Calculated properties

[revTPSS] orthorhombic Ti2TaZrSi4 (Pmm2, orthorhombic), at p = 6 GPa: volume = 14.8 Å³/atom
[PBE] D023 HfAl3 (I4/mmm), +2% uniaxial strain along [001], other dimensions held: density of states within about 0.2 eV of the Fermi level = 0.267 states/eV per atom
[LDA] MgCdZn2O4 (Amm2): hole mass (harmonic mean over directions) = 0.473 m_e
[WC] monoclinic AlInO3 (C2/m, monoclinic), [001] axis strained by +4.5%, remaining dimensions unchanged: mean electron effective mass = 0.27 m_e
[PBEsol] tetragonal ZrHfGe2O8 (I-4, tetragonal), ε_biax = +2.25% in the (100) plane, all other strains zero: mean distance to the nearest neighbour = 1.855 Å, shortest distance from O to its first shell of neighbours = 1.796 Å, longest distance from O to its first shell of neighbours = 1.800 Å
[PBEsol] CsSnI2Br perovskite (P4/mmm), +1% uniaxial strain along [100] (remark: doubtful): energy relative to the unstrained cell = 0.549 meV/atom
[PBE+U] monoclinic MnAg3As2O8 (C2/c, monoclinic): volume = 13.6 Å³/atom
[WC] L21 Co2MoSi: density of states within about 0.2 eV of the Fermi level = 1.724 states/eV per atom, mean Fermi velocity = 1.689 10⁵ m/s, spin polarisation near the Fermi level = -30.63 %, largest spin moment on one atom = 0.930 μB
[LDA] tetragonal Hf2LaKO6 (I-42m, tetragonal): hole mass (harmonic mean over directions) = 1.250 m_e
[PET-OMat-S (machine-learned potential)] tetragonal AuLaSb2 (P4/nmm, tetragonal): shear modulus (Hill average) = 28.66 GPa, Young's modulus (Hill average) = 74.34 GPa, elastic constant C11 = 97.61 GPa, elastic constant C12 = 38.80 GPa, elastic constant C13 = 49.96 GPa, elastic constant C33 = 77.36 GPa
[PET-OMat-S (machine-learned potential)] cotunnite-type calcium dihydride (Pnma, orthorhombic), (010) biaxial strain, ε = -0.8%: energy relative to the unstrained cell = 0.530 meV/atom, mean in-plane stress, positive in tension = -0.879 GPa
[rVV10] TiPdS4 (P2/m): lowest optical phonon at the zone centre (negative if imaginary) = -142.2 cm⁻¹
[r²SCAN] cubic NbTaNa2O6 (Fm-3m, cubic), at p = 12 GPa: volume = 11.7 Å³/atom
[r²SCAN] PbZnO2 (P4/nmm), +3% biaxial strain in the (001) plane: calculated band gap = 0.75 eV
[HSEsol] trigonal GaScS3 (P3m1, trigonal), at p = 1 GPa: calculated band gap = 2.34 eV
[r²SCAN] trigonal AlGa2As3 (P3m1, trigonal): volume = 22.8 Å³/atom
[r²SCAN] tetragonal ordered MgSe0.25Te0.75 (P-4m2, tetragonal): hole mass (harmonic mean over directions) = 0.521 m_e
[PET-MAD-S 1.6 (machine-learned potential)] HfZr (P-6m2) (remark: without LO-TO splitting): highest zone-center phonon frequency = 136 cm-1
[r2SCAN+D3(BJ)] sulvanite-type copper tantalum selenide, +1.6% strain applied along the [111] axis: static dielectric constant = 7.0
[PW91] rhombohedral WHfAg2S6 (R3, rhombohedral) (remark: doubtful: it includes the strain energy of another functional's geometry): formation energy = -0.54 eV/atom
[Vashishta (force field)] 21R-carborundum, +1.5% strain applied along the [0001] axis: volume = 10.4 Å³/atom; vs lab value: unstrained SiC (P3m1): volume = 10.34 Å³/atom (diffraction)
[optB88-vdW] triclinic SnGe2Te3 (P1, triclinic), P1 ordering, 56% unlike pairs: formation energy = -0.19 eV/atom
[LDA] orthorhombic Al7Pt (Pmmm, orthorhombic): density of states within about 0.2 eV of the Fermi level = 0.333 states/eV per atom
[LDA] cubic Ni3Mn (Pm-3m, cubic), (110) biaxial strain, ε = +1.6%: volume = 10.5 Å³/atom; vs lab value: unstrained Ni3Mn (Pm-3m): volume = 11.60 Å³/atom (diffraction)
[PBE+D3(BJ)] NbMoS2Se2 (Cm): density = 6.036 g/cm³, mean distance to the nearest neighbour = 2.459 Å, lattice constant a = 12.13 Å, lattice constant b = 3.299 Å, lattice constant c = 5.721 Å, β of the conventional cell = 98.96 °
[HSE06] ordered WS1.5Se0.5, 2D sheet, ε = +4% along the shortest lattice translation, zero transverse strain: calculated band gap = 1.86 eV
[revTPSS] orthorhombic CdYRbN2 (Ima2, orthorhombic) (remark: doubtful: it includes the strain energy of another functional's geometry): energy relative to the P-4m2 order = 105.6 meV/atom
[PBEsol] beta-trisilicon tetranitride, P63 starting geometry: energy relative to the P63/m structure = 0.00 meV/atom
[PBEsol] orthorhombic ordered Ge0.25Si0.75O2 (Pmmm, orthorhombic), shear strain of +1.5% between the [001] and [100] directions: energy relative to the unstrained cell = 1.129 meV/atom, shear stress = 2.926 GPa
[rSCAN] rhombohedral MnPSe3 (manganese selenophosphate) (R-3, rhombohedral), at p = 2 GPa: net magnetic moment = 0.00 μB/atom
[PET-OMat-S (machine-learned potential)] tetragonal NbZrO4 (P-4m2, tetragonal): bulk modulus = 163 GPa
[rVV10] monoclinic ordered Sn0.125Ge0.875Se (Cm, monoclinic), (001) biaxial strain, ε = +0.8%: hole mass (harmonic mean over directions) = 0.466 m_e, energy relative to the unstrained cell = 0.821 meV/atom, mean in-plane stress, positive in tension = 0.638 GPa